Computed values

When B2 MgTb is calculated with PBEsol, the mean density of states in a window of roughly ±0.2 eV centred on EF is 4.156 states/eV per atom, the average band velocity magnitude at EF is 0.741 10⁵ m/s, the spin polarization P close to the Fermi level is -73.63 % and the largest single-site spin moment (m_max) is 5.972 μB. Experimentally, it has an ordered moment of 7.34 μB (for Tb, 4.2 K, neutron diffraction).
When a neutral S vacancy defect (site 6 of 8) in zirconium niobium molybdenum sulfide ZrNb2MoS8 (P3m1) (simulation box of 36 atoms) is calculated with LDA (remark: doubtful: the cells may differ in a second way, such as a distortion that only some of them made, so their differences needn't come from the stated change), the mean density of states in a window of roughly ±0.4 eV centred on EF is 0.601 states/eV per atom.
When LaNiPt3Ga6 (P-6m2) is calculated with r2SCAN, the ΔHf is -0.75 eV/atom.
When Bi incorporated on the Te sublattice (site 6 of 7) in Nb2W2SeTe7 (P3m1) (1/21 substitution) is calculated with r2SCAN+rVV10, the substitution energy is 1.50 eV.
We ran PBEsol on the (100) surface of Zr4RhGe (I422) (6.5 Å film) and found that its specific surface energy is 2.13 J/m^2.
We ran vdW-DF on Fe incorporated on the Zn sublattice (site 3 of 4) in magnesium zinc oxide MgZn2O3 (Amm2) (1/8 substitution) and found that its total spin magnetic moment of the cell is 4.062 μB and its largest single-site spin moment (m_max) is 3.571 μB.
We ran BLYP on the (11-20) surface plane of CsCaSbCl6 (P312) (t_film = 14.0 Å) and found that its ionization potential (IP) is 6.52 eV.
When neutral antisite Nb on the Mo sublattice in titanium molybdenum niobium carbide TiMo2NbC4 (P-1) (simulation box of 32 atoms) is calculated with r2SCAN+D3(BJ)-ATM, the mean density of states in a window of roughly ±0.4 eV centred on EF is 0.299 states/eV per atom.
When a neutral Zr vacancy defect in hafnium zirconium niobium sulfide Hf2Zr2NbS10 (P-3m1) (simulation box of 45 atoms) is calculated with r2SCAN+D3(BJ) (remark: doubtful: the cells may differ in a second way, such as a distortion that only some of them made, so their differences needn't come from the stated change), the mean density of states in a window of roughly ±0.4 eV centred on EF is 0.114 states/eV per atom.
We ran HSE06 on HgInPS (Cm) and found that its volume is 25.8 A^3/atom.
When a neutral Cd vacancy (site 1 of 3) in Cd3ZnS4 (R3m) (32-atom cell) is calculated with LDA (remark: doubtful), the total spin magnetic moment of the cell is 0.498 μB and the largest single-site spin moment (m_max) is 0.174 μB.
When the (100) surface plane of ordered Ge0.8Si0.2 (C2/m) (d_slab = 5.7 Å, hydrogen termination) is calculated with r2SCAN, the γ (relative to bulk and molecular H2) is 0.456 J/m^2.
When a neutral Sn vacancy defect (site 1 of 2) in Fe-Sn compound Fe3Sn4 (C2/m) (simulation box of 28 atoms) is calculated with HSE06, the mean density of states in a window of roughly ±0.4 eV centred on EF is 0.318 states/eV per atom, the spin polarization P close to the Fermi level is -0.19 %, the total spin magnetic moment of the cell is 0.458 μB and the largest single-site spin moment (m_max) is 3.009 μB.
We ran HISS on the (101) surface plane of yttrium scandium arsenide YScAs (P4/nmm) (t_film = 14.4 Å) and found that its mean density of states in a window of roughly ±0.2 eV centred on EF is 0.619 states/eV per atom.
We ran LDA on the (110) surface plane of cobalt nickel silicide Co3Ni2Si5 (P4/mmm) (t_film = 5.9 Å) and found that its mean density of states in a window of roughly ±0.2 eV centred on EF is 0.478 states/eV per atom.
When a neutral H vacancy defect (site 1 of 2) in Rb2SiH5F (I4mm) (simulation box of 36 atoms) is calculated with AM05, the total spin magnetic moment of the cell is 1 μB and the largest single-site spin moment (m_max) is 0.040 μB.
When a neutral Mn vacancy defect in rubidium manganese fluoride Rb2MnF5 (P4/mmm) (pure-element reservoirs, 32-atom supercell) is calculated with HSE06 (remark: doubtful: it includes the strain energy of another functional's geometry), the E_form is 10.59 eV.
When a neutral Ni vacancy defect (site 1 of 4) in Ta-Fe-Ni compound TaFe2Ni9 (P4/mmm) (pure-element reservoirs, 48-atom supercell) is calculated with N12 (remark: doubtful: it includes the strain energy of another functional's geometry), the E_form is 1.89 eV.
When the (100) surface plane of SrCuSF (P4/nmm) (t_film = 17.5 Å) is calculated with r2SCAN+D4, the specific surface energy is 0.82 J/m^2.
When the (11-20) surface plane of KBiSSe (R3m) (t_film = 4.2 Å) is calculated with r2SCAN+rVV10, the computed bandgap energy is 2.49 eV.
We ran TASK on Zn2SnSiN4 (Pmn2_1) and found that its computed minimum direct band gap is 2.231 eV.
When W incorporated on the Cu sublattice in 3R β-CuCNS (1/8 substitution) is calculated with r2SCAN, the length of lattice vector a is 3.772 Å, the lattice constant c is 16.52 Å, the average distance from the impurity site to its closest neighbour is 1.978 Å and the relative change in mean atomic volume is 0.035 %.
When a neutral C interstitial in Co-Ni-Cu compound Co3Ni4Cu (P2/m) (simulation box of 32 atoms) is calculated with HSEsol, the mean density of states in a window of roughly ±0.4 eV centred on EF is 0.246 states/eV per atom, the spin polarization P close to the Fermi level is -22.67 %, the total spin magnetic moment of the cell is 35.44 μB and the largest single-site spin moment (m_max) is 2.160 μB.
When a neutral Pt vacancy defect (site 1 of 4) in Hf-Pt-Ga compound Hf2Pt9Ga (P4/mmm) (simulation box of 24 atoms) is calculated with HISS, the mean density of states in a window of roughly ±0.4 eV centred on EF is 0.269 states/eV per atom.